{"formula": "Ti2Zn2Al intermetallic", "sg": "I4/mmm", "xc": "r²SCAN", "shear modulus of elasticity [GPa]": 64, "elastic modulus (E) [GPa]": 162}
{"formula": "CaYMg6 intermetallic", "sg": "P4/mmm", "case": "(1 1 3) facet", "xc": "r²SCAN", "vacuum work function [eV]": 3.42}
{"formula": "sodium silver gallium sulfide (NaAg3Ga20S32)", "sg": "I-42m", "xc": "HSE", "calculated bandgap [eV]": 2.40}
{"formula": "scandium bismuth selenide (Sc2BiSe)", "sg": "P63/mmc", "xc": "r²SCAN", "calculated bandgap [eV]": 0.00}
{"formula": "CuGa2AsS2", "sg": "I-4m2", "xc": "DD-RSH-CAM with spin-orbit coupling", "calculated bandgap difference (lowest direct − fundamental, DD-RSH-CAM) [eV]": 0.00}
{"formula": "wurtzite-stannite CZGS", "sg": "Pmn21", "xc": "r²SCAN", "electron band mass [m₀]": 0.24}
{"formula": "L21 Ir2MnGa", "case": "pair: Ga Mn", "xc": "PET-OMATPES, in a cluster expansion on structures that the potential relaxed and DFT didn't", "disordering temperature from a cluster expansion fitted to a machine-learning potential [K]": 1310, "complete disordering temperature (MLIP-based cluster expansion) [K]": 1370, "fraction of antisite defects at 1000 K (ML potential cluster expansion) [%]": 4.0, "ordering energy from an MLIP-based cluster expansion [meV/atom]": 41}
{"formula": "magnesium metasilicate orthopyroxene", "case": "Cr atom occupying a Si lattice site (CrSi)", "xc": "r²SCAN, against HSE06's band edges", "donor ionisation energy (EC − ED) [eV]": 4.86, "acceptor level above the VBM [eV]": 4.29, "distance of the deepest charge transition level from the closer band edge [eV]": 2.48}
{"formula": "MnF3 (manganese trifluoride)", "sg": "C2/c", "xc": "r²SCAN+U", "cell volume per atom [Å³ per atom]": 12.7, "measured": "volume = 12.55 Å³/atom (diffraction)"}
{"formula": "Sc4NiIr3 intermetallic", "sg": "I4/mmm", "case": "(1 0 0) facet", "xc": "r²SCAN", "vacuum work function [eV]": 4.02}
{"formula": "Zr2Zn3Al intermetallic", "sg": "Pmm2", "case": "(1 1 0) facet", "xc": "r²SCAN", "vacuum work function [eV]": 4.05}
{"formula": "CaHf(BO3)2", "sg": "R-3", "xc": "an optimally tuned hybrid (PBE-based, with a spin-orbit correction)", "calculated band gap indirectness (E_dir − Eg) from the optimally tuned hybrid [eV]": 0.00}
{"formula": "gamma-cesium lead triiodide", "xc": "r²SCAN", "magnetic moment per atom [Bohr magnetons per atom]": 0.00}
{"formula": "Th3AsN3", "sg": "R-3", "xc": "r²SCAN", "cell volume per atom [Å³ per atom]": 21.8}
{"formula": "LiGdCuTe4", "sg": "P4/nmm", "xc": "r²SCAN+rVV10", "shear modulus of elasticity [GPa]": 12, "elastic modulus (E) [GPa]": 32}
{"formula": "Er2Hf2O7", "sg": "Fd-3m", "xc": "r²SCAN", "ΔEf [eV per atom]": -3.85}
{"formula": "lithium zinc gallium sulfide (LiZn2GaS4)", "sg": "I-42m", "case": "(1 0 1) facet", "xc": "r²SCAN", "surface energy [J m⁻²]": 0.63}
{"formula": "Cu2HgSiTe3Se", "sg": "Cm", "xc": "r²SCAN", "bulk elastic modulus [GPa]": 56}
{"formula": "lanthanum gold oxide (LaAuO3)", "sg": "Pbcm", "xc": "TASK", "calculated bandgap [eV]": 2.38}
{"formula": "beta-gallium(III) nitride", "case": "Ni at an interstitial site (Ni_i)", "xc": "r²SCAN, against HSE06's band edges", "donor ionisation energy (EC − ED) [eV]": 1.04, "distance of the deepest charge transition level from the closer band edge [eV]": 1.04}
{"formula": "titanium nickel antimonide (TiNiSb)", "sg": "F-43m", "case": "(1 1 0) facet", "xc": "r²SCAN+rVV10", "vacuum work function [eV]": 4.41}
{"formula": "barium tin oxide (Ba3SnO4)", "sg": "Pmn21", "case": "H at an interstitial site (H_i)", "xc": "derived from HSE06, and from the study of a defect (r²SCAN, against HSE06's band edges)", "E_form(H⁺) at the H donor level [eV]": 0.50}
{"formula": "barium indium aluminum selenide (BaInAlSe4)", "sg": "P4/nbm", "xc": "r²SCAN+rVV10", "smallest principal effective mass of holes [m₀]": 1.01, "largest principal effective mass of holes [m₀]": 1.36, "absolute VBM offset between spin channels [eV]": 0.00, "energy separation between the highest and second-highest valence bands at the VBM k-point [eV]": 0.00}
{"formula": "Ti2Pd2Pt intermetallic", "sg": "Cmcm", "case": "(0 0 1) facet", "xc": "r²SCAN+rVV10", "vacuum work function [eV]": 4.42}
{"formula": "ScRh4In3 intermetallic", "sg": "I4/mmm", "case": "(0 0 1) facet", "xc": "DFT-LDA", "surface energy [J m⁻²]": 1.91}
{"formula": "scandium niobium nitride (ScNbN2)", "sg": "P63/mmc", "case": "neutral N vacancy (VN)", "xc": "r²SCAN", "net moment change per monovacancy (ΔM_vac) [Bohr magnetons]": 0.85}
{"formula": "Hg4Te3Se", "sg": "Pmn21", "case": "(110) surface", "xc": "r²SCAN+rVV10", "surface energy [J m⁻²]": 0.22}
{"formula": "NiP", "sg": "Cmc21", "xc": "RPBE", "remark": "+2.74 eV on another face", "adsorption energy of atomic carbon at the GGA-RPBE level [eV]": 3.03}
{"formula": "barium titanium niobium oxide (Ba8Ti3Nb4O24)", "sg": "P-3m1", "case": "carriers: electrons", "xc": "HSE", "me* (HSE06, lightest direction) [m₀]": 1.07, "assured DOS mass md* for electrons from HSE06 [m₀]": 1.60, "electron Fermi-surface complexity factor calculated with the HSE06 hybrid functional": 1, "assured Nv*K* for electrons (HSE06)": 1, "minimum vertical separation between the two lowest conduction bands near the CBM (HSE06) [eV]": 0.04, "smallest HSE06 direct gap between the first and second conduction bands near the band edge (up to 5 eV) [eV]": 0.04}
{"formula": "La2Zn3Ga5 intermetallic", "sg": "Ibam", "case": "(1 0 1) facet, slab: large", "xc": "r²SCAN", "meta-GGA (r2SCAN) adsorption energy for *H [eV]": -0.271, "E_ads of CO (r2SCAN) [eV]": -0.63, "r2SCAN adsorption energy of H relative to that of CO [eV]": 0.36}
{"formula": "SrAgO2", "sg": "C2/m", "xc": "the study of doping limits (r²SCAN, against HSE06's band edges)", "n-type doping limit below the conduction band minimum [eV]": -0.16}
{"formula": "Mg3Nb6O11", "sg": "P-3m1", "xc": "r²SCAN, without spin-orbit coupling, over all directions", "electron band mass [m₀]": 1.40}